Simulation summary

WC predicts that SrP3 [C2/m] (at 3 GPa) has a V/N of 20 Å³ per atom. OFR2 predicts that FeIr3 [P6_3/mmc, No. 194] (remark: not the ground state) has a spin polarization around the Fermi energy of 52.09 % and a largest single-site spin moment (m_max) of 2.711 μ_B. hybrid DFT (HSE06) predicts that dolomite-type MgCdC2O6 [R-3, No. 148] (uniaxially strained by -4.5% along [11-20], zero transverse strain) (remark: doubtful) has a hole conductivity effective mass (directional harmonic mean) of 2.327 m_0. DFT (r2SCAN) predicts that Ge5SnSe4Te2 [Pmm2, No. 25] has a density of 5.871 g/cm³, a unit cell dimension a of 3.772 angstrom, a unit cell dimension b of 11.79 angstrom, a cell parameter along the c axis of 6.696 angstrom and a Ge-site bond length averaged over the 6 nearest neighbours of 2.918 angstrom. DFT (r2SCAN) gives Rb2I3BrF2 [Cmcm, No. 63] (Amm2-ordered, unlike-pair fraction 50%) a V/N of 34 Å³ per atom. DFT (PBEsol) gives Al4P3As [R3m] a transverse sound velocity v_t of the polycrystalline aggregate of 4.024 km/s and an elastic Debye temperature θ_D of 483.3 K. HSE06+D3 predicts that C28H14S2 [P-1, No. 2] (remark: doubtful) has an average electron effective mass of 6.88 m_0. DFT (PBEsol) gives Mg2HgCdSe4 [P3m1, No. 156] a softest optical mode frequency at q = 0 (negative if unstable) of 20.88 1/cm. DFT (LDA) predicts that LaScPtPdZn4 [Amm2, No. 38] (remark: doubtful: it includes the strain energy of another functional's geometry) has a heat of formation of -0.6 eV atom⁻¹. DFT (PBEsol) gives PtAu2Ag4 [Cmmm] (on the lattice of PtAu2Cu4) a mean nearest-neighbour (NN) spacing of 2.592 angstrom and a mean radius of the first coordination shell around the silver site of 2.663 angstrom. DFT (r2SCAN) predicts that CaRhP [P4_2/mmc, No. 131] has a heat of formation of -0.6 eV atom⁻¹. DFT (LDA) gives NiB4 [R-3m, No. 166] ((0001) plane strained biaxially by -0.8%) a density of states N(E) averaged over approximately E_F ± 0.2 eV of 0.171 states/eV per atom, an E(ε) − E(0) of 1.206 meV/atom and a mean in-plane normal stress in the tension-positive convention of -3.475 GPa. MS2 predicts that PtAuSb2 [P-3m1] (on the lattice of PtAuBi2) has a density of states N(E) averaged over approximately E_F ± 0.2 eV of 0.477 states/eV per atom and a ⟨v_F⟩ of 6.197 10⁵ m/s. WC gives TlCoCl3 [P6_3/mmc, No. 194] (↑↓↑↓ spin order) a largest single-site spin moment (m_max) of 2.297 μ_B and a ΔE with respect to the parallel-spin start of 117.8 meV per Co atom. DFT (PBEsol) predicts that Sr2Pd4As3 [I-4m2, No. 119] (at 6 GPa) has a V/N of 19 Å³ per atom. DFT (PBEsol) gives full-Heusler MnCo2Ge ((001) plane strained biaxially by -0.8%) a density of states N(E) averaged over approximately E_F ± 0.2 eV of 0.315 states/eV per atom, a ⟨v_F⟩ of 5.085 10⁵ m/s, a spin polarization around the Fermi energy of 96.40 %, a largest single-site spin moment (m_max) of 2.986 μ_B, an E(ε) − E(0) of 1.307 meV/atom and a mean in-plane normal stress in the tension-positive convention of -2.195 GPa. In the lab, unstrained MnCo2Ge (Fm-3m) shows an ordered moment of 3.25 μB (for Mn, XMCD). DFT (r2SCAN) gives CdSnBr6 [R-3, No. 148] (same cell size and shape as CdOsBr6) a median energy of optical transitions of 6.747 eV. RPA@r2SCAN gives GaB2NP2 [P3m1, No. 156] a heat of formation of -0.5 eV atom⁻¹. DFT (LDA) predicts that SrPdNiAl5 [Imm2, No. 44] has a density of states N(E) averaged over approximately E_F ± 0.2 eV of 0.334 states/eV per atom. SCAN predicts that NiIn5 [P4/mmm, No. 123] has a computed bandgap energy of 0.0 eV. DFT (r2SCAN) predicts that In5N2P2Sb [R3m, No. 160] (at 4 GPa) has a change in cell volume of -4.843 %. DFT (PBEsol) gives Nb2Co4Al3 [P-3m1, No. 164] a bulk modulus K of 185 GPa. DFT (r2SCAN) gives CsRb2Ag3As2 [R-3m, No. 166] (remark: doubtful) a hole conductivity effective mass (directional harmonic mean) of 0.845 m_0. HSEsol gives Ba3Tb2O5Cl2 [I4/mmm] a computed bandgap energy of 3.3 eV. SevenNet-l3i5 (machine-learned potential) predicts that SrMnIn3 [Pm-3m, No. 221] has a heat of formation of -0.1 eV atom⁻¹. DFT (r2SCAN) gives HgBe3S3Se [Pmm2, No. 25] a V/N of 18 Å³ per atom. DFT (PBEsol) gives Fe2Al9 [P2_1/c, No. 14] a V/N of 15 Å³ per atom. DFT (LDA) predicts that H4FeO2Br2 [C2/m] (spins up-down-up-down) has a largest single-site spin moment (m_max) of 3.481 μ_B and a total energy with respect to the ferromagnetically initialised state of 2.795 meV per Fe atom. TASK gives Se [C222_1, No. 20] (uniaxially strained by -3% along [010], zero transverse strain) an average electron effective mass of 0.65 m_0. hybrid DFT (HSE06) predicts that Pb5HgSe6 [C2/m, No. 12] has a unit cell dimension a of 7.493 angstrom, a unit cell dimension b of 12.87 angstrom, a cell parameter along the c axis of 7.536 angstrom, a density of 8.316 g/cm³, a mean nearest-neighbour (NN) spacing of 2.954 angstrom and a ∠(a, c) of the conventional cell of 109.9 °. HSE06+D3(BJ) gives C6N6O3 [P21] (+0.75% biaxial strain in the (001) plane) a computed E_g (direct) of 3.935 eV. DFT (PBEsol) predicts that SrHfO3 [R-3c, No. 167] has a V/N of 13 Å³ per atom.